Calculated properties

Within hybrid DFT (HSE06), ordered W₀.₇₅Mo₀.₂₅Te₂ (P6₃/mmc) is found to have a volume of 27.1 Å³ per atom.

silver monoxide (P2/c) was studied in DFT (r2SCAN), where its volume equals 14.6 Å³ per atom. In the lab, AgO (C2/c) shows a volume of 13.33 Å³/atom (diffraction).

LiCa2SbO (P4/mmm) was studied in r²SCAN+rVV10, where its volume equals 19.6 Å³ per atom.

Within r²SCAN+rVV10, In3 Mg1 Sb3 Te1 (R3m) is found to have a volume of 34.6 Å³ per atom.